Computed values

Calculations on Ru (space group Fm-3m) with WC yield a bulk modulus B of 333 GPa. Measurements on Ru (hcp, P63/mmc) find a bulk modulus of 320.8 GPa.
With PET-MAD-S 1.6 (machine-learned potential), we obtain for cubic Al₄SbP₃ (space group P-43m, #215) (lattice fixed to that of Al₄AsP₃) a longitudinal sound velocity vl (polycrystalline) of 6.800 km s⁻¹, a polycrystalline shear wave velocity of 3.605 km s⁻¹ and a Debye temperature ΘD from the average sound velocity of 434.2 K.
Calculations on tetragonal LaScAl₂O₆ (space group P4/mmm, #123) (lattice fixed to that of LaYAl₂O₆) with RPBE (remark: doubtful) yield an orientationally averaged effective hole mass (harmonic average) of 0.854 mₑ.
With DFT-LDA, we obtain for monoclinic Mo₄S₅Se₃ (space group Pm, #6) (-2.4% isotropic strain within the (001) plane) a theoretical E_gap of 0.8 eV.
Calculations on rhombohedral Ca₂BVO₆ (space group R3, #146) with HSE03 yield a theoretical E_gap of 4.1 eV.
With MACE-MPA-0 (machine-learned potential), we obtain for tetragonal ScBa₂NbO₆ (space group P4/mmm, #123) (-0.8% isotropic strain within the (001) plane) an average volume per atom of 14 A^3/atom.
Calculations on orthorhombic SrSnS₃ (space group Pnma, #62) (uniaxially strained by +3% along [100]) with GGA-PBEsol yield a unit-cell parameter a of 8.365 Å, a length of lattice vector b of 3.843 Å, a lattice constant c of 13.94 Å, a crystallographic density Dx of 4.483 g cm⁻³, a mean nearest-neighbour distance of 2.632 Å and a shortest bond length from Sn to its first coordination sphere of 2.458 Å.
With GGA-PBEsol, we obtain for tetragonal MgZnTe₂ (space group P-4m2, #115) a theoretical min. direct gap of 1.532 eV.
Calculations on orthorhombic HfSiO₄ (space group Ima2, #46) (uniaxially strained by -1% along [100]) with SevenNet-0 (machine-learned potential) yield a strain energy Es of 0.549 meV atom⁻¹ and a uniaxial normal stress (compression negative) of -0.693 GPa.
Calculations on orthorhombic Ag₂CuIn (space group Pmm2, #25) with GGA-PBEsol yield a lowest ω_opt(Γ) (< 0 if imaginary) of 72.15 1/cm.
With GGA-PBEsol, we obtain for tetragonal Hg₄CI₄ (space group I4/mmm, #139) a ΔEf of 0.4 eV per atom.
With PET-OMat-S (machine-learned potential), we obtain for monoclinic Pd₃Ni₅Si₈ (space group Cm, #8) (remark: without LO-TO splitting) a top zone-centre optical mode of 411 1/cm.
With PET-OMat-S (machine-learned potential), we obtain for trigonal W₂SeTe₃ (space group P3m1, #156) (remark: doubtful: it includes the strain energy of another functional's geometry) a ΔEf of -0.2 eV per atom.
Calculations on a sheet of SnTiSe4 (on the lattice of SnGeSe4) with GGA-PBEsol yield a mean nearest-neighbour distance of 2.583 Å, a z_max − z_min of the atomic positions of 3.146 Å and a ⟨d⟩ from the Ti site to its 6 NNs of 2.568 Å.
Calculations on tetragonal PbSnO₃ (space group P4mm, #99) (lattice fixed to that of PbTiO₃) with DFT-LDA yield a theoretical min. direct gap of 2.918 eV. In experiments on unstrained PbSnO3 (Fd-3m), the band gap is 2.8 eV (powder, UV-vis diffuse reflectance).
Calculations on bcc Fe with WC yield a magnetization M of 2.1 μB per atom. When it is measured, the saturation moment per atom is 2.218 μB.
With GGA-PBE, we obtain for monoclinic LuGaO₃ (space group C2/m, #12) (remark: doubtful) an orientationally averaged effective hole mass (harmonic average) of 1.429 mₑ.
Calculations on rock-salt CsBr with WC yield an average volume per atom of 47 A^3/atom.
With PET-OMat-S (machine-learned potential), we obtain for hexagonal SrSnP (space group P-6m2, #187) an average volume per atom of 29 A^3/atom.
Calculations on HfPtS4 (space group P2/m) (-1.5% uniaxial strain along [001]) with DFT-LDA yield an average volume per atom of 19 A^3/atom.
With PET-OMat-S (machine-learned potential), we obtain for rhombohedral Mn₂FeTe₃ (space group R-3c, #167) a Hill shear modulus of 25.69 GPa, an E_Hill of 61.27 GPa, a second-order elastic constant C11 of 69.76 GPa, a second-order elastic constant C12 of 25.04 GPa, a second-order elastic constant C13 of 15.26 GPa and a second-order elastic constant C33 of 53.21 GPa.
Calculations on monoclinic Ti₂ZrMoSi₄ (space group Pm, #6) (uniaxially strained by +3.6% along [100]) with DFT-LDA yield a D(E) averaged from about 0.2 eV below to about 0.2 eV above EF of 0.557 states/eV per atom, a strain energy Es of 15.48 meV atom⁻¹ and a uniaxial normal stress (compression negative) of 9.136 GPa.
Calculations on monoclinic AgFeO₂ (space group C2/m, #12) with GGA-PBEsol yield a theoretical E_gap of 0.0 eV. Measurements on AgFeO2 (3-layer polytype, R-3m) find an optical gap of 1.82 eV (powder, diffuse reflectance).
With GGA-PBE, we obtain for LiY6Ag (space group P-6m2) a D(E) averaged from about 0.2 eV below to about 0.2 eV above EF of 1.584 states/eV per atom.